Simulation summary

SevenNet-0 (machine-learned potential) run on ZrMoCN (space group R3m) finished: formation enthalpy = -0.8 eV/atom
AM05 run on Mg2CdZnO4 (space group Pm) finished: volume = 13 A^3/atom
PBEsol run on In2Sb2AlP5 (space group Cm) finished: volume = 25 A^3/atom
r²SCAN run on SrHf3O6 (space group P4/mmm), at the lattice parameters of SrTi3O6 finished: DOS near E_F (about ±0.2 eV) = 0.483 states/eV per atom
PBE+D3(BJ) run on Nb2Re2Se7Te (space group Pm), +1.5% (001) biaxial strain finished: longest center-to-vertex distance in the Se coordination polyhedron = 2.633 Å, ε_zz (z normal to the (001) plane) = -0.813 %
SevenNet-l3i5 (machine-learned potential) run on Co3SeSn2S (space group R3m) finished: Hill shear modulus = 15.03 GPa, VRH Young's modulus = 42.20 GPa, elastic tensor component C11 = 132.4 GPa, elastic tensor component C12 = 72.61 GPa, elastic tensor component C13 = 54.49 GPa, elastic tensor component C33 = 73.87 GPa
LDA run on cubic barium zirconate, +0.75% (001) biaxial strain finished: strain energy = 1.761 meV atom⁻¹, ⟨σ_∥⟩ (tension positive) = 2.821 GPa
r²SCAN run on 2H-SiGe, +4.5% (0001) biaxial strain finished: volume = 23 A^3/atom
PBE run on CaF2-type cobalt disilicide finished: elastic tensor component C44 = 86.69 GPa [experiment: C44 84 GPa (single crystal, 298 K, ultrasonic)]
LDA run on Ga3AlSb4 (space group P3m1) finished: volume = 28 A^3/atom
PBE+U run on EuFe6Co6C6 (space group R-3m) finished: volume = 10 A^3/atom
LDA run on LiAg7 (space group Fm-3m) finished: DOS near E_F (about ±0.2 eV) = 0.276 states/eV per atom
PBEsol run on SrCuOSe (space group Cmcm), on the lattice of SrCuOS finished: DOS near E_F (about ±0.2 eV) = 0.305 states/eV per atom
optB88-vdW run on SnGeSi2O8 (space group Imm2), under uniaxial strain of +1.5% in the [010] direction, other dimensions fixed finished: theoretical minimum direct energy gap = 2.107 eV
PET-OMAD-S (machine-learned potential) run on β′-AgZn (space group Pm-3m), +1% (001) biaxial strain finished: strain energy = 0.291 meV atom⁻¹, ⟨σ_∥⟩ (tension positive) = 0.326 GPa
rSCAN run on LiIn3 (space group P63/mmc) (remark: doubtful) finished: DOS near E_F (about ±0.2 eV) = 0.339 states/eV per atom
rigid-ion Morse (force field) run on MgZnO2 (space group P3m1), +1% biaxial strain in the (0001) plane finished: strain energy = 1.018 meV atom⁻¹, ⟨σ_∥⟩ (tension positive) = 1.323 GPa
PBE run on Ru2GeSi (space group P4/mmm) finished: lowest optical phonon frequency at Γ (imaginary shown as negative) = 126.8 1/cm
PBEsol run on AlBNSb (space group R3m) finished: DOS near E_F (about ±0.2 eV) = 0.147 states/eV per atom, average electron speed at the Fermi level = 5.249 10⁵ m/s
PBEsol run on ZrSiS (space group P4/nmm) finished: elastic tensor component C44 = 88.75 GPa, Hill-averaged Poisson ratio = 0.225, v_L (polycrystal) = 7.279 km s⁻¹, isotropic aggregate V_S = 4.334 km s⁻¹, Debye temperature derived from elastic moduli = 560.4 K
PBEsol run on nickel, uniaxial [001] strain of -0.8% finished: theoretical density = 9.414 g/cc, mean nearest-neighbour (NN) spacing = 2.442 Å, shortest Ni–X distance (X in the first shell) = 2.442 Å, longest center-to-vertex distance in the Ni coordination polyhedron = 2.455 Å, average transverse strain = 0.307 % [experiment: unstrained Ni (Fm-3m): density 8.91 g/cm³ (300 K, bulk)]
TPSS run on cubic strontium titanate (space group Pm-3m) finished: conduction-band effective mass = 0.56 mₑ [experiment: electron mass 1.8 mₑ (roughly, a density-of-states mass, at light doping, below 9 K, from the electronic specific heat, on Nb-doped single crystals)]
PBEsol run on Cd4SSe2Te (space group Pm) finished: Hill shear modulus = 14.58 GPa, VRH Young's modulus = 39.89 GPa, Hill-averaged Poisson ratio = 0.368, v_L (polycrystal) = 3.548 km s⁻¹, isotropic aggregate V_S = 1.622 km s⁻¹
PET-OMAD-S (machine-learned potential) run on Nb5C2N3 (space group R-3m) finished: incompressibility = 283 GPa
PBE run on B2 CoFe, uniaxial [111] strain of +3% finished: volume = 12 A^3/atom [experiment: unstrained CoFe (Pm-3m): volume 11.66 Å³/atom (diffraction)]
PBE run on barium iron tantalate (space group P4/mmm), +3% (001) biaxial strain (remark: not the ground state) finished: magnetic moment = 0.4 μ_B/atom
PBE run on ScPb2TaO6 (space group Amm2) (remark: doubtful: it includes the strain energy of another functional's geometry) finished: formation enthalpy = -2.4 eV/atom
r2SCAN+D3(BJ) run on Sn2GeSiO8 (space group Cmm2) (remark: doubtful: it includes the strain energy of another functional's geometry) finished: formation enthalpy = -2.1 eV/atom
GW (G₀W₀@PBE) run on B3SbAs2 (space group Imm2) finished: theoretical minimum direct energy gap = 1.957 eV
PBE run on FeNi9 (space group P-6m2) finished: DOS near E_F (about ±0.2 eV) = 1.737 states/eV per atom, spin polarization near E_F = -79.54 %, largest local magnetic moment (spin contribution) = 2.465 μ_B [experiment: Fe0.1Ni0.9 (alloy, Fm-3m): ordered moment 2.58 μB (polycrystal, for Fe, 298 K, disordered, neutron scattering)]
PBE run on CuGe3Te4 (space group Cmmm) finished: theoretical density = 6.535 g/cc, mean nearest-neighbour (NN) spacing = 2.890 Å, unit-cell edge length a = 8.282 Å, lattice constant b = 11.72 Å, lattice parameter c = 4.146 Å, average of the 6 shortest interatomic distances from the Cu site = 2.853 Å
revPBE+D3(BJ)-ATM run on h-ScN (space group P63/mmc) finished: volume = 13 A^3/atom [experiment: ScN (Fm-3m): volume 11.39 Å³/atom (diffraction)]